Sr–O in GaN
functional: HSE06 multiphonon capture (equal parabolas, linear coupling) plus radiative capture
log10 of the hole capture coefficient: -6.27 cm³/s

GaSbO4 (space group Cmmm)
functional: optB86b-vdW
energy of formation: -1.71 eV/atom

ordered IrIn0.2Ga0.8 (space group P4/mmm)
functional: r2SCAN
net moment: 0.00 μB/atom

ZnRbP3O9 (space group R32)
functional: r2SCAN
net moment: 0.00 μB/atom

LiB (space group P63/mmc)
functional: PBE
volume: 10.8 Å³/atom

(3 3 1)-oriented AlRuSc2 surface (space group Fm-3m)
functional: r²SCAN+rVV10
surface energy: 1.83 J/m2

WSe2, doped with 10^19 cm⁻³ Nb, grown at 1000 °C with anion share 0.3 and 10^−3.5 bar of hydrogen, annealed at 425 °C
functional: HSE06 defect energies with mass action
log10 of the holes per cm³: 18.17
supersaturation: -1.10 eV

(11-21)-oriented Pt2LaB surface (space group P6222)
functional: r2SCAN
surface energy: 1.33 J/m2

(1 0 -1)-oriented Ga2BeBr4 surface (space group P21), against: Si
functional: band alignment (HSE06, as a correction to r²SCAN+rVV10)
barrier for electrons from silicon by HSE06 at the most stable face: 1.82 eV
barrier for holes from silicon by HSE06 at the most stable face: 0.73 eV
limiting barrier from silicon by HSE06: 0.73 eV

(1 1 1)-oriented OsY2Li surface (space group Fm-3m)
functional: r²SCAN+rVV10
surface energy: 1.30 J/m2

GaN: GaN with 2 C and 1 Si added, and 1 Ga and 1 N removed, in charge state +2, structure 6fc469
functional: PBEsol
energy from the start: -1.40 eV

RuAl (B2) with Al richness of 1
functional: PBE
mean surface energy: 1.34 J/m²
spread of the work function: 104 meV
mean surface stress: -1.83 N/m

AgSc4InS8 (space group F-43m)
functional: PBEsol
net moment: 0.00 μB/atom

Ni4YbCa (space group F-43m)
functional: r²SCAN+rVV10
density: 8.48 g/cm³
energy above competing phases: 12 meV/atom
cohesive energy: 4.23 eV/atom
states at Fermi level: 1.10 per eV per atom

TaLi3O4 (space group I4/mmm)
functional: r²SCAN+rVV10
volume: 8.8 Å³/atom
lab value: TaLi3O4 (C2/c): volume 9.43 Å³/atom (293 K, diffraction)

SnInRh (space group I4/mmm)
functional: r2SCAN
net moment: 0.00 μB/atom

Sr2MgO2Cl2 (space group I4/mmm)
functional: r2SCAN
binding energy of a hydrogen-like donor: 121.90 meV
orbital radius of a hydrogen-like donor: 6.5 Å
static permittivity that screens a point charge: 9.6

LiBC (space group P63/mmc), hydrogen interstitial defect
functional: the study of a defect (r²SCAN, against HSE06's band edges)
defect's formation energy in mid-gap, under the growth that favours it: 1.87 eV

LuCu2Si2 (space group I4/mmm), (103) surface
functional: r2SCAN
remark: on (103), nearest to Lu and Si
barrier to splitting gaseous NH3 in r2SCAN: 0.08 eV
barrier to splitting adsorbed NH3 in r2SCAN: 1.20 eV
transition-state energy for splitting NH3 in r2SCAN: 0.08 eV

BiTl3O3 (space group Cm)
functional: r²SCAN+rVV10
density: 8.99 g/cm³
energy above competing phases: 82 meV/atom
cohesive energy: 3.44 eV/atom

SrCa2Ni9 (space group R-3m)
functional: r2SCAN
volume: 14.6 Å³/atom

TiK2S3 (space group C2/c), hydrogen interstitial defect
functional: the study of a defect (r²SCAN+rVV10, against HSE06's band edges, with one trapped carrier's self-interaction removed)
defect's formation energy in mid-gap, under the growth that favours it: 1.15 eV

Ni3Ga4Ge3 (space group Im-3m)
functional: r2SCAN
density: 7.51 g/cm³
cohesive energy: 3.80 eV/atom
states at Fermi level: 0.511 per eV per atom

(1 0 0)-oriented B2 OsTi surface
functional: PBE
surface energy: 3.15 J/m2